C2 Ti1 W1 [P4/mmm]
functional: DFT (r2SCAN)
bulk modulus: 333 GPa

Ni8 Pt1 [P-3m1]
functional: DFT (r2SCAN)
bulk modulus: 214 GPa

Ga5 Gd3 O12 [P-3m1]
functional: DFT (r2SCAN)
bulk modulus: 181 GPa
experiment: Ga5 Gd3 O12 (garnet, Ia-3d): bulk modulus 171.9 GPa (single crystal, 298 K, Hill average of single-crystal constants, adiabatic, ultrasonic pulse)

Bi2 O3 [P3221]
functional: DFT (r2SCAN)
bulk modulus: 17 GPa
experiment: Bi2 O3 (alpha, monoclinic, P21/c): bulk modulus 85.4 GPa (powder, 300 K, high-pressure synchrotron XRD)